Calculations on SiC2 (P-3m1) (+1% biaxial strain in the (0001) plane) with DFT (PBEsol) yield a lattice constant a of 2.943 Å, a lattice constant c of 7.405 Å, a density of 3.115 g/cm³, a mean distance to the nearest neighbour of 1.635 Å, a shortest distance from Si to its first shell of neighbours of 1.842 Å and a longest distance from Si to its first shell of neighbours of 1.842 Å.

Calculations on Ni1 Pd1 Si2 (Pmn21) (-3% uniaxial strain parallel to [010]) with DFT (PBE) yield a lattice constant a of 3.473 Å, a lattice constant b of 5.272 Å, a lattice constant c of 5.926 Å, a density of 6.771 g/cm³, a mean distance to the nearest neighbour of 2.354 Å and a shortest distance from Ni to its first shell of neighbours of 2.365 Å.

Calculations on Li2 Na1 S3 (Amm2) with DFT (PBEsol) yield a lattice constant a of 5.026 Å, a lattice constant b of 12.35 Å, a lattice constant c of 7.125 Å, a density of 1.998 g/cm³ and a mean distance to the nearest neighbour of 2.394 Å.

Calculations on TbMnB4 (Pbam) with DFT (PBE) yield a lattice constant a of 5.917 Å, a lattice constant b of 11.45 Å and a lattice constant c of 3.418 Å.

Experiment gives unstrained Cu2CoSnSe4 (tetragonal, I-42m) a density of 5.6699 g/cm³ (calculated from X-ray cell). With DFT (PBE), we obtain for Cu2CoSnSe4 (C2) (+1% biaxial strain in the (001) plane) a lattice constant a of 8.137 Å, a lattice constant b of 11.53 Å, a lattice constant c of 5.692 Å, a density of 5.494 g/cm³, a mean distance to the nearest neighbour of 2.438 Å and a shortest distance from Sn to its first shell of neighbours of 2.642 Å.

Calculations on O6 Sn1 Sr2 Ti1 (I4/m) with DFT (PBEsol) yield a lattice constant a of 5.585 Å, a lattice constant c of 8.030 Å, a density of 5.806 g/cm³, a mean distance to the nearest neighbour of 2.092 Å, a shortest distance from O to its first shell of neighbours of 1.953 Å and a longest distance from O to its first shell of neighbours of 2.057 Å.

With PBE+D3(BJ), we obtain for Br2 Fe1 P2 Ta1 (P-6m2) a lattice constant a of 3.240 Å, a lattice constant c of 11.93 Å, a density of 7.022 g/cm³ and a mean distance to the nearest neighbour of 2.458 Å.

Calculations on Pb7 S1 Se3 Te3 (Cm) with r2SCAN meta-GGA yield a lattice constant a of 14.09 Å, a lattice constant b of 6.335 Å, a lattice constant c of 9.981 Å, a density of 7.921 g/cm³, a mean distance to the nearest neighbour of 3.040 Å and a β of the conventional cell of 98.28 °.

With DFT (PBE), we obtain for Co3 Cu2 (P3m1) (ε_biax = -1% in the (0001) plane) a lattice constant a of 2.480 Å, a lattice constant c of 20.93 Å, a density of 9.053 g/cm³, a mean distance to the nearest neighbour of 2.460 Å, a shortest distance from Cu to its first shell of neighbours of 2.480 Å and a longest distance from Cu to its first shell of neighbours of 2.587 Å.

With DFT (PBEsol), we obtain for ordered Na0.5Li2.5P (P3m1) a lattice constant a of 4.274 Å, a lattice constant c of 8.016 Å, a density of 1.566 g/cm³, a mean distance to the nearest neighbour of 2.513 Å, a shortest distance from Na to its first shell of neighbours of 2.689 Å and a longest distance from Na to its first shell of neighbours of 2.949 Å.

Calculations on B2 N1 P1 (P-6m2) with PBE+D3(BJ) yield a lattice constant a of 2.909 Å, a lattice constant c of 6.629 Å, a density of 2.277 g/cm³ and a mean distance to the nearest neighbour of 1.679 Å.

With r2SCAN meta-GGA, we obtain for ordered Ge0.875Si0.125 (Cmm2) (ε_biax = -1% in the (001) plane) a lattice constant a of 7.863 Å, a lattice constant b of 12.99 Å, a lattice constant c of 6.903 Å, a density of 5.052 g/cm³, a mean distance to the nearest neighbour of 2.405 Å and a shortest distance from Ge to its first shell of neighbours of 2.387 Å.

With rev-vdW-DF2, we obtain for AuInH4 (Cmmm) a lattice constant a of 5.618 Å, a lattice constant b of 6.999 Å, a lattice constant c of 3.911 Å, a density of 6.822 g/cm³ and a mean distance to the nearest neighbour of 1.695 Å.

With DFT (PBE), we obtain for Al1 Ga1 O3 (R-3) a lattice constant a of 4.924 Å, a lattice constant c of 13.39 Å, a density of 5.130 g/cm³, a mean distance to the nearest neighbour of 1.897 Å, a shortest distance from Al to its first shell of neighbours of 1.888 Å and a longest distance from Al to its first shell of neighbours of 1.972 Å.

In experiments on Fe3O4 (Fd-3m), a = 8.394 Å (spinel) and the density is 5180 kg/m³ (cubic, 293 K). With DFT (PBEsol), we obtain for magnetite (Fe3O4) a lattice constant a of 8.275 Å, a density of 5.427 g/cm³, a mean distance to the nearest neighbour of 1.907 Å, a shortest distance from O to its first shell of neighbours of 1.857 Å and a longest distance from O to its first shell of neighbours of 2.032 Å.

With PBE+U, we obtain for Cs2InFeF6 (Fm-3m) a lattice constant a of 9.311 Å.

With r2SCAN meta-GGA, we obtain for Cl6 La1 Y1 (P-6) (ε_biax = +2% in the (0001) plane) a lattice constant a of 7.612 Å, a lattice constant c of 4.122 Å, a density of 3.536 g/cm³, a mean distance to the nearest neighbour of 2.855 Å, a shortest distance from Cl to its first shell of neighbours of 2.811 Å and a longest distance from Cl to its first shell of neighbours of 3.479 Å.

With DFT (PBEsol), we obtain for Co1 Ge2 Ni3 Si2 (Pm) (ε_biax = +0.75% in the (001) plane) a lattice constant a of 5.324 Å, a lattice constant b of 3.288 Å, a lattice constant c of 5.685 Å, a density of 7.282 g/cm³, a mean distance to the nearest neighbour of 2.294 Å and a shortest distance from Ni to its first shell of neighbours of 2.286 Å.

As measured, Ba1 H2 (orthorhombic cotunnite-type, Pnma) has a = 6.782, b = 4.16, c = 7.843 Å (298 K, Pnma setting, neutron powder diffraction, on the paper's own axes). As measured, unstrained Ba1 H2 (Pnma) has a density of 4.21 g/cm³ (298 K). Calculations on Ba1 H2 (Pnma) (+2.4% uniaxial strain parallel to [100]) with DFT (PBEsol) yield a lattice constant a of 6.791 Å, a lattice constant b of 4.085 Å, a lattice constant c of 7.671 Å, a density of 4.349 g/cm³, a mean distance to the nearest neighbour of 2.629 Å and a shortest distance from Ba to its first shell of neighbours of 2.554 Å.

With rev-vdW-DF2, we obtain for ordered MoS0.25Se0.25Te1.5 (Pm) a lattice constant a of 5.987 Å, a lattice constant b of 3.457 Å, a lattice constant c of 13.72 Å, a density of 7.370 g/cm³, a mean distance to the nearest neighbour of 2.639 Å and a β of the conventional cell of 90.01 °.

Calculations on ordered Ba0.5Sr0.5TiO3 (Pmm2) with DFT (PBEsol) yield a lattice constant a of 3.925 Å, a lattice constant b of 5.597 Å, a lattice constant c of 5.611 Å, a density of 5.613 g/cm³ and a mean distance to the nearest neighbour of 2.067 Å.

Calculations on WMo3S8 (P-6m2) with rVV10 yield a lattice constant a of 3.215 Å, a lattice constant c of 24.88 Å, a density of 5.431 g/cm³, a mean distance to the nearest neighbour of 2.437 Å, a shortest distance from S to its first shell of neighbours of 2.435 Å and a longest distance from S to its first shell of neighbours of 2.441 Å.

Calculations on Se4 Sn1 Zr1 (Imma) (ε_biax = +1% in the (100) plane) with DFT (PBE) yield a lattice constant a of 7.568 Å, a lattice constant b of 7.877 Å, a lattice constant c of 11.32 Å, a density of 5.174 g/cm³, a mean distance to the nearest neighbour of 2.724 Å and a shortest distance from Se to its first shell of neighbours of 2.700 Å.

With PBE+D3(BJ), we obtain for Bi2 I2 P2 Sn1 (R3m) a lattice constant a of 3.950 Å, a lattice constant c of 44.36 Å, a density of 7.085 g/cm³, a mean distance to the nearest neighbour of 2.926 Å, a shortest distance from Bi to its first shell of neighbours of 2.703 Å and a longest distance from Bi to its first shell of neighbours of 3.347 Å.